First-principles data

LiZnN in P4_2/mmc by PET-OMat-S (machine-learned potential) -> volume 10.1 Å³ per atom; vs lab value: LiZnN (F-43m): volume = 9.67 Å³/atom (diffraction)
Pt8GeSi3 in Imm2, at 4 GPa by GGA-PBEsol -> volume 14.7 Å³ per atom
MoReS4, 2D form by GGA-PBE -> lattice parameter a 3.136 Å, cell length b 5.558 Å, average nearest-neighbor distance 2.396 Å, out-of-plane distance between the outermost atoms 3.277 Å, shortest Mo nearest-neighbour distance 2.408 Å, d_max from Mo to its first coordination shell 2.466 Å
orthorhombic Co2P, under uniaxial strain of -1.5% in the [001] direction by GGA-PBEsol -> volume 10.2 Å³ per atom; vs lab value: unstrained Co2P (Pnma): volume = 10.92 Å³/atom (diffraction)
CaSnZr2O6 in P4/mmm by GGA-PBEsol (remark: doubtful) -> hole effective mass (harmonic mean over directions) 1.542 mₑ
Hf4AlN3 in P6_3/mmc by PET-MAD-S 1.6 (machine-learned potential) -> ΔEf -1.54 eV per atom
RuRh4Al5 in P4/m by PET-OMat-S (machine-learned potential) -> compression modulus 193 GPa
In2Ga4As5Sb in P3m1, under uniaxial strain of -2% in the [11-20] direction by PET-OMat-S (machine-learned potential) -> strain energy 2.471 meV atom⁻¹, tension-positive uniaxial stress -1.459 GPa